Simulation summary

[vdW-DF2] HfS2 (R-3m) (remark: without LO-TO splitting): highest optical phonon frequency at Γ = 312 cm-1; vs experimental value: HfS2 (P-3m1): highest zone-centre phonon = 336 cm⁻¹ (single crystal, Raman scattering)